First-principles data

Calculations on cubic LiTaCoGa [F-43m, cubic] with PBEsol+DMFT yield a largest screened d-shell local moment in the paramagnetic phase of 0.028 μB and a maximum equal-time d-shell moment of 1.412 μB.
With HSE06, we obtain for a trigonal Pb2CdSTe2(11-20) slab [P-3m1, trigonal] (6.5 Å thick film) an EA of 3.86 eV.
Calculations on the (11-20) surface of AgSb3 [R-3m] (12.6 Å film) with HSE06 (remark: doubtful: it includes the strain energy of another functional's geometry) yield a specific surface energy of 0.41 J/m².
Calculations on rhombohedral MnCo3 [R-3m, rhombohedral] with HLE17 (remark: doubtful: the result may owe much to the strain of another method's geometry) yield a net magnetization of 2.10 μB per atom. In experiments on Co0.75Mn0.25 (alloy, Fm-3m), the saturation moment per atom is 0.5 μB (magnetisation).
Calculations on CeRuAsO [P4/nmm] with HSE06 yield a density of electronic states g(E) within roughly 0.2 eV on either side of the Fermi level of 0.182 states/eV per atom, an electron spin polarization in an energy window around EF of 11.45 % and a largest local magnetic moment (spin contribution) of 0.857 μB.
With PBEsol, we obtain for a triclinic Sc2GeTe4(001) slab [P-1, triclinic] (12.8 Å thick film) a specific surface energy of 0.91 J/m².
Calculations on a (001) film of Ca4LaSe5 (~15 Å thick ({100} of the parent cubic lattice), outermost Ca replaced by Zn) with SG4 yield a density of electronic states g(E) within roughly 0.2 eV on either side of the Fermi level of 0.138 states/eV per atom.
With HISS+SOC, we obtain for monoclinic SrCuInSe3 [P2_1/m, monoclinic] a calculated VBM–CBM gap of 1.50 eV.
With MACE-MPA-0+D3(BJ) (machine-learned potential), we obtain for monoclinic Sr3Ca3Ga4P8 [C2, monoclinic] a V/N of 23.0 A^3/atom.
Calculations on a trigonal Zr4Sb2AsP(11-20) slab [P-3m1, trigonal] (7.7 Å thick film) with PBEsol yield a specific surface energy of 1.64 J/m².
With PBEsol, we obtain for a marcasite-type RuN2(100) slab (4.1 Å thick film) a specific surface energy of 2.57 J/m².
Calculations on tetragonal SnPbSeTe [I-4m2, tetragonal] with r2SCAN yield a reflectance (589 nm) of 62.26 %, a n(589 nm) of 5.227, a n(193 nm) of 1.210 and an Im(ñ) at 193 nm of 1.257.
Calculations on a monoclinic TiSi3C4(010) slab [Cm, monoclinic] (6.3 Å thick film) with PBEsol yield a calculated Eg (direct) of 1.204 eV.
With HLE17, we obtain for a neutral Sn-on-Ge antisite (SnGe) (next to 1 Ge, 1 Si and 2 Sn) in monoclinic SnGe5Si8 [Cm, monoclinic] (periodic cell with 28 atoms) a calculated widest band gap in the vicinity of the Fermi level of 0.523 eV and a calculated ε(lowest unoccupied) − ε(highest occupied) of 0.523 eV.
Calculations on the neutral Al vacancy (VAl) (site 3 of 3) in tetragonal Y2NiAl8 [P4/mmm, tetragonal] (periodic cell with 33 atoms) with r2SCAN yield a density of electronic states g(E) within roughly 0.4 eV on either side of the Fermi level of 0.296 states/eV per atom.
Calculations on a neutral Si vacancy in ZrSiC2 [P3m1] (36-atom cell, from the pure elements) with r2SCAN yield an E_form of 6.44 eV.
With RPA@r²SCAN, we obtain for rhombohedral CaMgSn2O6 [R3, rhombohedral] an E_f of -2.45 eV/atom.
Calculations on a Mn dopant on a Ni site (MnNi) (next to 9 Ni and 3 Si) in hexagonal Ni5Si [P-62m, hexagonal] (1 out of 30) with HSE06 (remark: doubtful: it includes the strain energy of another functional's geometry) yield a substitution energy E_sub of -4.04 eV.
Calculations on a Cd dopant on an In site (CdIn) in hexagonal LaPd3In2 [P6_3/mmc, hexagonal] (6.25% Cd doping) with HSE06 yield a density of electronic states g(E) within roughly 0.4 eV on either side of the Fermi level of 0.415 states/eV per atom.
Calculations on triclinic Ta6SbAs8P3 [P1, triclinic] (short dopant–dopant distance) with HSE06 yield a density of electronic states g(E) within roughly 0.4 eV on either side of the Fermi level of 0.094 states/eV per atom.
Calculations on rhombohedral BaRhF6 [R-3m, rhombohedral] with r2SCAN (remark: doubtful: the cell's symmetry or starting geometry may have kept it from a lower structure) yield a density of electronic states g(E) within roughly 0.4 eV on either side of the Fermi level of 0.476 states/eV per atom and an electron spin polarization in an energy window around EF of -89.56 %.
With r2SCAN, we obtain for a hexagonal LaPtPdIn(11-20) slab [P-6m2, hexagonal] (6.9 Å thick film) a specific surface energy of 1.11 J/m².
Calculations on Si substituting for P in a sheet of CrPO5 (1 in 4) with HSE12s yield a M_tot per cell of 3 μB.
Calculations on Hf3Zr3C2N4 [P3m1] with rMS-RPBEl yield a density of electronic states g(E) within roughly 0.4 eV on either side of the Fermi level of 0.259 states/eV per atom.
Calculations on triclinic W3CrB4 [P1, triclinic] with rev-vdW-DF2 yield a density of electronic states g(E) within roughly 0.4 eV on either side of the Fermi level of 0.478 states/eV per atom.
Calculations on As substituting for Se (site 2 of 4) in FeSb2Se4 [P-1] (1 in 16) with PBEsol+DMFT (remark: not the ground state) yield a largest screened d-shell local moment in the paramagnetic phase of 3.029 μB and a maximum equal-time d-shell moment of 3.133 μB.
Calculations on neutral N at an interstitial site (N(i)) in hexagonal Ta4Al3 [P6/mmm, hexagonal] (28-atom supercell, Al-rich conditions) with r2SCAN yield an E_form of -0.78 eV.
Calculations on the (101) surface of Tl2MnCl2Br4 [I4/mmm] (22.8 Å film) with r²SCAN+rVV10 yield a net magnetization of 0.33 μB per atom.
Calculations on a monoclinic CsSnFBr2(010) slab [P2_1/m, monoclinic] (10.9 Å thick film) with PET-MAD-S 1.6 (machine-learned potential) yield a specific surface energy of 0.22 J/m².
With LDA, we obtain for the (110) surface of BaPdGa [P213] (9.6 Å film) a density of electronic states g(E) within roughly 0.2 eV on either side of the Fermi level of 0.625 states/eV per atom.
Calculations on a tetragonal Ba4CaZn(110) slab [P4/mmm, tetragonal] (8.7 Å thick film) with vdW-DF2 (remark: doubtful: it includes the strain energy of another functional's geometry) yield a specific surface energy of 0.31 J/m².
With PBEsol, we obtain for the neutral Y vacancy (VY) (next to 3 Mg, 12 Rh and 1 Y) in monoclinic MgY3Rh8 [Cm, monoclinic] (vs. pure elements, 36 atoms/cell) an E_form of 4.17 eV.